Within TPSS, CoAg2Al (P3m1) (remark: doubtful) is found to have a net magnetization of 0.30 μB/atom. orthorhombic WVO4 (Cmmm, #65) was studied in LDA+U, where its net magnetization equals 0.36 μB/atom. Heusler Co2VSi was studied in GGA-PBEsol, where its net magnetization equals 0.70 μB/atom. Within GGA-PBE, orthorhombic CaFeSn2O6 (Amm2, #38) (external pressure of 8 GPa) is found to have a net magnetization of 0.40 μB/atom. CaNiSi2O6 clinopyroxene was studied in r2SCAN meta-GGA, where its net magnetization equals 0.20 μB/atom. tetragonal CoCuIn2 (P4/mmm, #123) was studied in GGA-PBEsol (remark: not the ground state), where its net magnetization equals 0.16 μB/atom. Within DFT-LDA, cubic Pb2TiMoO6 (Fm-3m, #225) (fixed Ba2TiMoO6 cell) (remark: doubtful) is found to have a net magnetization of 0.00 μB/atom. Within GGA-PBEsol, tetragonal Mn3GaN (P4/mmm, #123) (remark: not the ground state) is found to have a net magnetization of 0.00 μB/atom. Within PBE+U, monoclinic LaSVO6 (C2/c, #15) is found to have a net magnetization of 0.22 μB/atom. monoclinic LiCoZr2F11 (C2/m, #12) was studied in r2SCAN meta-GGA, where its net magnetization equals 0.20 μB/atom. rhombohedral Pd3Fe (R-3m, #166) (fixed Ni3Fe cell) was studied in GGA-PBEsol, where its net magnetization equals 0.76 μB/atom. Measurements on unstrained Pd3Fe (Cu3Au type, Pm-3m) find a saturation moment per atom of 1 μB (approximate value). Within r2SCAN meta-GGA, cubic perovskite KMnF3 (Pm-3m) is found to have a net magnetization of 0.00 μB/atom. rhombohedral RuCo3Si4 (R3, #146) (+3% (0001) biaxial strain, out-of-plane dimension fixed) was studied in GGA-PBE, where its net magnetization equals 0.12 μB/atom. Within GGA-PBE, orthorhombic CoCrF4 (Cmmm, #65) is found to have a net magnetization of 0.17 μB/atom. orthorhombic Nb2WCrN4 (Amm2, #38) (-1% biaxial strain parallel to (001)) was studied in GGA-PBE, where its net magnetization equals 0.19 μB/atom. Within BLYP, MnZn3SeTe3 (Amm2) (at 4 GPa) is found to have a net magnetization of 0.62 μB/atom. Within GGA-PBE, NiMn2SnO6 (R3) (-1.5% biaxial strain in the (0001) plane) is found to have a net magnetization of 0.60 μB/atom. Within WC, tetrataenite (NiFe) (-1.5% [001] uniaxial strain) is found to have a net magnetization of 1.63 μB/atom. When unstrained Fe0.5Ni0.5 (alloy, Fm-3m) is measured, the saturation moment per atom is 1.65 μB (magnetisation). Within GGA-PBE, orthorhombic FePtPdNi (Pmmm, #47) (-3.6% biaxial strain parallel to (010)) is found to have a net magnetization of 1.16 μB/atom. spinel CoCr2O4 (Fd-3m) was studied in GGA-PBEsol, where its net magnetization equals 0.43 μB/atom. When CoCr2O4 (Fd-3m) is measured, the saturation moment per atom is 0.0257 μB (spinel, 4 K). hexagonal TiCo6Ge6 (P6/mmm, #191) was studied in GGA-PBE, where its net magnetization equals 0.01 μB/atom. V6Pt7Ga16 (Fm-3m) was studied in GGA-PBE, where its net magnetization equals 0.23 μB/atom. Within GGA-PBEsol, trigonal Cu2RhPt (P3m1, #156) is found to have a net magnetization of 0.10 μB/atom. Within GGA-PBEsol, tetragonal Cu2MnPtS4 (I-42m, #121) is found to have a net magnetization of 0.20 μB/atom.